Simulation summary

Q: What does DFT (PBE) give for monoclinic aluminum niobate?
A: The computed smallest direct gap is 3.882 eV.

Task: estimate the RPBE result for Al4CaSrSi4 in P2/m, monoclinic (remark: doubtful).
Answer: density of states within about 0.2 eV of the Fermi level 0.099 states/eV per atom

Task: estimate the r2SCAN meta-GGA result for ordered Ti0.75Hf0.25 in P63/mmc, hexagonal (with the lattice vectors of Ti3Al).
Answer: density of states within about 0.2 eV of the Fermi level 0.830 states/eV per atom

Task: estimate the MACE-MPA-0 (machine-learned potential) result for Co3NiSi8 in R-3m (+3% biaxial strain in the (0001) plane).
Answer: energy relative to the unstrained cell 24.30 meV/atom and mean in-plane stress, positive in tension 9.248 GPa

Q: What does r2SCAN meta-GGA give for MoLi5NAs2 in P4/mmm, tetragonal?
A: The volume is 13.5 Å³/atom.

Measurements on unstrained BaTiO3 (R3m) find a volume of 12.84 Å³/atom (diffraction).
Task: estimate the WC result for rhombohedral barium titanate (ε_biax = +3% in the (0001) plane).
Answer: volume 13.5 Å³/atom

Task: estimate the DFT (PBEsol) result for SnHfSi2O8 in I-4m2, tetragonal.
Answer: hole mass (harmonic mean over directions) 2.289 m_e

Q: What does DFT (PBEsol) give for Sn3SSe2 in Immm, orthorhombic (remark: without LO-TO splitting)?
A: The highest zone-center phonon frequency is 181 cm-1.

Experimentally, GeO2 (P3221) has a highest zone-centre phonon of 960 cm⁻¹ (Raman).
Q: What does DFT (PBEsol) give for α-quartz germanium dioxide in P3221, trigonal (remark: without LO-TO splitting)?
A: The highest zone-center phonon frequency is 903 cm-1.

Q: What does HSE06 hybrid DFT give for Li3NaH8N4 in C2, monoclinic?
A: The computed smallest direct gap is 4.282 eV.

Q: What does GW (G₀W₀@PBE) give for ScAlO3 in R32?
A: The computed smallest direct gap is 7.223 eV.

Q: What does DFT (PBEsol) give for GaAl3As3Bi in R3m, rhombohedral?
A: The bulk modulus is 61 GPa.

Task: estimate the LAK result for Mo2WNb2 in I4/mmm, tetragonal (uniaxially strained by -4.5% along [100]).
Answer: computed band gap 0.00 eV

Q: What does DFT (PBEsol) give for Pd3Co5 in C2/m, monoclinic?
A: The formation energy is 0.09 eV/atom.

Task: estimate the PBE+D3(BJ) result for ordered W0.75Mo0.25Te2 in Pm, monoclinic (uniaxially strained by +2.25% along [001]).
Answer: volume 25.0 Å³/atom

Q: What does PET-OMAD-S (machine-learned potential) give for Al2LuLaO6 in R32, rhombohedral?
A: The volume is 10.6 Å³/atom.

Q: What does PBE+D3(BJ) give for ordered GaTe0.5Se0.5 in P-6m2, hexagonal (ε_biax = -1.2% in the (0001) plane)?
A: The energy relative to the unstrained cell is 2.352 meV/atom and the mean in-plane stress, positive in tension is -1.177 GPa.

Task: estimate the PBE+D3(BJ) result for BiSbS3 in C2, monoclinic (ε_biax = +3.6% in the (100) plane) (remark: doubtful: it relaxed to a cell whose proportions differ from the given one's by over 8%).
Answer: volume 25.4 Å³/atom

Task: estimate the DFT-LDA result for MnCrB8 in C2/m, monoclinic.
Answer: volume 7.1 Å³/atom

Task: estimate the DFT (PBEsol) result for RbGeBrI2 in Cm (+3.6% uniaxial strain along [001]).
Answer: lattice constant a 8.487 Å, lattice constant b 8.231 Å, lattice constant c 5.743 Å, density 4.087 g/cm³, mean distance to the nearest neighbour 2.858 Å and shortest distance from Rb to its first shell of neighbours 3.679 Å

Q: What does MACE-MPA-0 (machine-learned potential) give for TaTiCa2O6 in P4/mmm, tetragonal?
A: The lowest optical phonon at the zone centre (negative if imaginary) is -84.28 cm⁻¹.

Q: What does PET-MAD-S 1.6 (machine-learned potential) give for ZnCoAsBr in R3m, rhombohedral (ε_biax = +1.2% in the (0001) plane)?
A: The energy relative to the unstrained cell is 1.570 meV/atom and the mean in-plane stress, positive in tension is 1.001 GPa.

In experiments on unstrained AgCl (Fm-3m), the volume is 21.33 Å³/atom (diffraction).
Task: estimate the DFT-LDA result for rock-salt silver chloride in Fm-3m, cubic (uniaxially strained by +3% along [001]).
Answer: volume 19.4 Å³/atom

Task: estimate the DFT (PBE) result for MoIrGe2 in P21 (-1.6% biaxial strain in the (001) plane).
Answer: density of states within about 0.2 eV of the Fermi level 0.613 states/eV per atom